1. Au6CuMg (P4/mmm): DFT-r2SCAN N(E_F) with SOC 0.31 per eV per atom
2. NbS2Se2Tl3 (Fmm2): r2SCAN+rVV10 density of states effective mass for electrons 1.9 mₑ, effective density of states in the conduction band at 300 K 6.6e+19 cm⁻³, energy offset of the second conduction band from the first 0.04 eV, effective hole mass 0.58 mₑ, effective hole mass for density of states calculations 0.66 mₑ, valence-band effective DOS at 300 K 1.3e+19 cm⁻³
3. Al2TiCl8 (C2/c): r2SCAN+U+rVV10 maximum integrated spin magnetization within an atomic sphere 1.58 μB
4. CaNbF7 (P21/m): DFT-r2SCAN E(VB) − E(VB−1) 0.11 eV
5. Rb2Na4P6O18·6H2O (P-1): r2SCAN shifted to the HSE06 gap principal refractive index at 589 nm (45° from b) 1.49, refractive index at 33° from [001] at a wavelength of 589 nm 1.51, principal refractive index at 589 nm (41° from a) 1.52
6. IrSe2 (C2/m): DFT-r2SCAN electronic DOS at the Fermi energy 0.22 per eV per atom
7. CrMg2S8V3 (R-3m): DFT-r2SCAN Cr 3d electron count per atom (filled states) 4.6, VBM-referenced center of mass of the occupied Cr 3d partial DOS -2.40 eV, V 3d electron count per atom (filled states) 3.6, VBM-referenced center of mass of the occupied V 3d partial DOS -2.00 eV, S 3p electron count per atom (filled states) 4.9, VBM-referenced center of mass of the occupied S 3p partial DOS -3.25 eV
8. Ag2AlSbSe4 (P1): r2SCAN+rVV10 Ag 4d electron count per atom (filled states) 9.8, VBM-referenced center of mass of the occupied Ag 4d partial DOS -3.50 eV, Al 3p electron count per atom (filled states) 1.7, Sb 5s electron count per atom (filled states) 1.9, VBM-referenced center of mass of the occupied Sb 5s partial DOS -8.71 eV, Sb 5p electron count per atom (filled states) 2.5
9. Pd3PtSb (C2/m): DFT-r2SCAN average Pd Bader charge -0.12 e, average Pt Bader charge -0.40 e, average Sb Bader charge 0.76 e
10. As2Ni8Pt (Cm): DFT-r2SCAN EFG V_zz (As) 6.37 ×10²¹ V/m², η of the EFG at As 0.37, As quadrupolar coupling magnitude 47.9 MHz, position of the highest-frequency peak in the arsenic NQR spectrum 24.5 MHz
11. Al8CuRh2 (C2/m): DFT-r2SCAN ΔE_f -0.48 eV atom⁻¹
12. Hf4NO (P2_1/c): DFT-HSE06 computed electronic band gap 0.00 eV
13. InMnS3Y (Cmcm): DFT-r2SCAN (remark: elastically unstable) ρ 3.97 g/cm³
14. Br3I4Sc3Se (P3m1): r2SCAN+rVV10 average Sc Bader charge 1.83 e, average Se Bader charge -1.08 e, average I Bader charge -0.61 e, average Br Bader charge -0.66 e
15. ordered Cs2Sn0.5Ge0.5S3 (Cm): r2SCAN+rVV10 B/G 2.49, compressional wave velocity 2.71 km/s, shear sound velocity 1.38 km/s, average sound speed v_avg 1.55 km/s, Debye temperature θ_D 142 K, κ_ph,min 0.29 W/m-K
16. TiPd5Si (P4/mmm): DFT-r2SCAN first-neighbor distance r(Pd–Si) 2.44 angstrom, closest Pd–Pd contact distance 2.76 angstrom, first-neighbor distance r(Ti–Pd) 2.76 angstrom
17. Au4Pd3Zn2 (Immm): DFT-r2SCAN EFG V_zz (Zn) 4.51 ×10²¹ V/m², η of the EFG at Zn 0.95, Zn quadrupolar coupling magnitude 13.3 MHz, position of the highest-frequency peak in the zinc NQR spectrum 3.55 MHz
18. Ba3Lu2O7 (I4/mmm): DFT-r2SCAN C11 199 GPa, C12 52.0 GPa, C13 55.9 GPa, C33 196 GPa, C44 44.8 GPa, C66 53.0 GPa
19. AgCa2 (C2/m): DFT-r2SCAN real part of the dielectric function at 633 nm -9.6, optical dielectric constant (imaginary part, 633 nm) 5.0
20. CsH3O6P2 (P-1): DFT-r2SCAN density of states effective mass for electrons 1.6 mₑ, effective density of states in the conduction band at 300 K 4.9e+19 cm⁻³, energy offset of the second conduction band from the first 0.09 eV, effective hole mass 21 mₑ, effective hole mass for density of states calculations 16 mₑ, valence-band effective DOS at 300 K 1.5e+21 cm⁻³
21. CaCuF6 (P-1): DFT-r2SCAN C24 -6.9 GPa, C25 5.5 GPa, C26 1.0 GPa, C34 18.5 GPa, C35 -7.7 GPa, C36 -5.1 GPa
22. FSeY (P4/nmm): DFT-r2SCAN mean atomic volume 17.7 Å³ per atom; vs experiment: FSeY (Pnma): volume 21.28 Å³/atom (diffraction)
23. As2Cs2GaK (Ibam): DFT-HSE06 computed smallest direct gap 1.52 eV, computed E_g^SOC 1.44 eV
24. BaO7Te3 (P2_1/c): DFT-r2SCAN density of states effective mass for electrons 4.2 mₑ, effective density of states in the conduction band at 300 K 2.1e+20 cm⁻³, energy offset of the second conduction band from the first 0.00 eV, effective hole mass 15 mₑ, effective hole mass for density of states calculations 16 mₑ, valence-band effective DOS at 300 K 1.6e+21 cm⁻³